{"compound": "Ti", "space_group": "P6/mmm", "method": "rev-vdW-DF2", "electronic density of states near the Fermi level (within about 0.4 eV) [states/eV per atom]": 1.228}
{"compound": "cubic CrCu7", "space_group": "#225", "system": "neutral chromium on the copper site (next to 12 Cu), 32-atom cell", "method": "r²SCAN+rVV10", "electronic density of states near the Fermi level (within about 0.4 eV) [states/eV per atom]": 0.356, "degree of spin polarisation around E_F [%]": -5.20, "net magnetic moment of the simulation cell (spin only) [Bohr magnetons]": 21.08, "largest atomic spin magnetic moment [Bohr magnetons]": 3.529}
{"compound": "tetragonal Y2NbIr4Si3", "space_group": "#115", "method": "HISS", "electronic density of states near the Fermi level (within about 0.4 eV) [states/eV per atom]": 0.425}
{"compound": "tetragonal Ta3Nb4N7", "space_group": "#139", "system": "boron substituting for nitrogen (site 4 of 4), 7.14% B", "method": "r²SCAN+SOC", "electronic density of states near the Fermi level (within about 0.4 eV) [states/eV per atom]": 0.385}
{"compound": "tetragonal ZrFe4P2", "space_group": "#136", "system": "neutral iron on the zirconium site, 28-atom cell", "method": "HSE06", "electronic density of states near the Fermi level (within about 0.4 eV) [states/eV per atom]": 0.319, "degree of spin polarisation around E_F [%]": -45.26, "net magnetic moment of the simulation cell (spin only) [Bohr magnetons]": 46.24, "largest atomic spin magnetic moment [Bohr magnetons]": 3.343}
{"compound": "inverse trirutile WV2O6", "method": "HSE06", "electronic density of states near the Fermi level (within about 0.4 eV) [states/eV per atom]": 0.000, "largest atomic spin magnetic moment [Bohr magnetons]": 1.649, "experiment": "ordered moment 0.9 μB (for V, neutron powder diffraction)"}
{"compound": "cubic CaCu6O8", "space_group": "#225", "system": "chlorine substituting for oxygen, 1 in 32", "method": "PBEsol+U", "electronic density of states near the Fermi level (within about 0.4 eV) [states/eV per atom]": 0.439}
{"compound": "tetragonal Y4AuAg3", "space_group": "#123", "system": "neutral native yttrium interstitial, 32-atom cell", "method": "r2SCAN", "electronic density of states near the Fermi level (within about 0.4 eV) [states/eV per atom]": 0.670}
{"compound": "Ba2Mg4InGa3", "space_group": "P-4m2", "system": "Zn substituting for Mg (site 2 of 3), 1 in 16", "method": "PBEsol", "electronic density of states near the Fermi level (within about 0.4 eV) [states/eV per atom]": 0.621}
{"compound": "hexagonal Hf3N", "space_group": "#182", "method": "LDA", "remark": "doubtful: the average over energy may be far from the value at the Fermi level itself, and can even change the other way", "electronic density of states near the Fermi level (within about 0.4 eV) [states/eV per atom]": 0.565}
{"compound": "orthorhombic FePtPdNi", "space_group": "#38", "system": "neutral nickel-site vacancy (site 1 of 2), 32-atom cell", "method": "BEEF-vdW", "electronic density of states near the Fermi level (within about 0.4 eV) [states/eV per atom]": 0.914, "degree of spin polarisation around E_F [%]": -55.86, "net magnetic moment of the simulation cell (spin only) [Bohr magnetons]": 35.55, "largest atomic spin magnetic moment [Bohr magnetons]": 3.159}
{"compound": "orthorhombic Ca2RhIr3Sn4", "space_group": "#21", "system": "lead substituting for tin (site 2 of 3), 1 in 12", "method": "HSE12s", "electronic density of states near the Fermi level (within about 0.4 eV) [states/eV per atom]": 0.397}